Simulation summary

Within DFT-LDA, intermetallic MgRh$_2$ [#227] is found to have an atomic volume of 15.2 Å³/atom.

the lithium tantalum oxide LiTaO$_2$ [#194] was studied in DFT (r2SCAN), where its atomic volume equals 9.5 Å³/atom.

Within PET-OMat-S (machine-learned potential), Nb2CrMn [Fm-3m] (+1% uniaxial strain along [001]) is found to have an atomic volume of 14.8 Å³/atom.

Sn$_2$Si$_5$C [#35] was studied in HSE12s, where its atomic volume equals 20.2 Å³/atom.

the calcium tungsten oxide CaWO$_4$ [#13] was studied in DFT (PBEsol), where its atomic volume equals 12.7 Å³/atom. Measurements on CaWO4 (I41/a) find a volume of 13.03 Å³/atom (diffraction).

Within r2SCAN+rVV10, CsCl-type RhIn [Pm-3m] (-3% biaxial strain in the (001) plane) is found to have an atomic volume of 16.3 Å³/atom. When unstrained RhIn (Pm-3m) is measured, the volume is 16.32 Å³/atom (diffraction).

Within PET-OMAD-S (machine-learned potential), Hg3PI3 [Pm] is found to have an atomic volume of 35.3 Å³/atom.

sphalerite (ZnS) was studied in hybrid DFT (HSE06), where its atomic volume equals 20.0 Å³/atom. Measurements on it find a volume of 19.09 Å³/atom (diffraction).

PdGe [P213] (at 10 GPa) was studied in PET-OMAD-S (machine-learned potential), where its atomic volume equals 14.4 Å³/atom. When PdGe (Pnma) at ambient pressure is measured, the volume is 15.75 Å³/atom (diffraction).

intermetallic SrMg$_5$Bi$_4$ [#164] was studied in rMS-RPBEl, where its atomic volume equals 30.8 Å³/atom.

intermetallic Mg$_3$Ru$_2$Ag [#123] was studied in BEEF-vdW, where its atomic volume equals 16.9 Å³/atom.

Within MS0, MnLaSbO$_6$ [#149] is found to have an atomic volume of 13.2 Å³/atom.

Within DFT (PBEsol), Mg3CdSSeTe2 [Cm] (at 4 GPa) is found to have an atomic volume of 26.7 Å³/atom.

Within r2SCAN+D3(BJ), HfSnPt2Se8 [P2/m] is found to have an atomic volume of 23.7 Å³/atom.

trigonal BaSi$_2$ (-2.25% biaxial strain parallel to (11$\bar{2}$0)) was studied in MACE-MPA-0 (machine-learned potential), where its atomic volume equals 25.1 Å³/atom. As measured, unstrained BaSi2 (P-3m1) has a volume of 25.20 Å³/atom (diffraction).

Within hybrid DFT (HSE06), intermetallic MgFePt$_2$ [#123] (-0.5% biaxial strain parallel to (001)) is found to have an atomic volume of 14.9 Å³/atom.

Zn$_3$BeS$_2$Se$_2$ [#35] was studied in DFT (PBEsol), where its atomic volume equals 19.3 Å³/atom.

Within PET-OMat-S (machine-learned potential), the titanium niobium aluminum carbide Ti$_3$NbAl$_2$C$_2$ [#156] is found to have an atomic volume of 14.2 Å³/atom.

intermetallic NiPtSn$_2$ [#164] was studied in DFT-LDA, where its atomic volume equals 18.0 Å³/atom.

Within MACE-MPA-0 (machine-learned potential), HgZnCd$_2$Be$_2$S$_6$ [#8] is found to have an atomic volume of 21.2 Å³/atom.

intermetallic ZrNi$_2$Sn [#194] was studied in DFT (PBEsol), where its atomic volume equals 15.6 Å³/atom. Measurements on ZrNi2Sn (Fm-3m) find a volume of 15.38 Å³/atom (diffraction).

Within r2SCAN-L, intermetallic Hf$_2$CuNi$_3$Al$_2$ [#115] is found to have an atomic volume of 14.1 Å³/atom.

intermetallic Hf$_4$Nb$_4$InSn [#65] was studied in DFT (PBEsol), where its atomic volume equals 19.6 Å³/atom.

Within r2SCAN+SOC, In$_4$BN$_4$Sb [#160] (at a pressure of 3 GPa) is found to have an atomic volume of 16.1 Å³/atom.

Within DFT (PBEsol), the niobium ruthenium nitride Nb$_3$RuN$_4$ [#164] is found to have an atomic volume of 10.4 Å³/atom.

Within DFT (PBEsol), intermetallic GaZn$_5$ [#187] is found to have an atomic volume of 14.7 Å³/atom.

Cd3Mg3Se5Te [P3m1] was studied in CAM-B3LYP, where its atomic volume equals 28.7 Å³/atom.

PtSnS2Se [C2/m] was studied in optB88-vdW, where its atomic volume equals 25.6 Å³/atom.

Within DFT (PBEsol), the cesium potassium gold antimonide CsK$_3$Au$_2$Sb$_2$ [#6] is found to have an atomic volume of 34.8 Å³/atom.

BiSeCl [#11] was studied in HSE06+D3(BJ), where its atomic volume equals 28.5 Å³/atom.

intermetallic Hf$_3$Rh$_6$Zn$_2$Ga [#71] (at a pressure of 10 GPa) was studied in DFT (PBEsol), where its atomic volume equals 14.3 Å³/atom.

Within DFT (PBEsol), L12 Co$_3$Ta (-0.75% biaxial strain parallel to (001)) is found to have an atomic volume of 11.5 Å³/atom. In the lab, unstrained Co3Ta (Pm-3m) shows a volume of 12.36 Å³/atom (diffraction).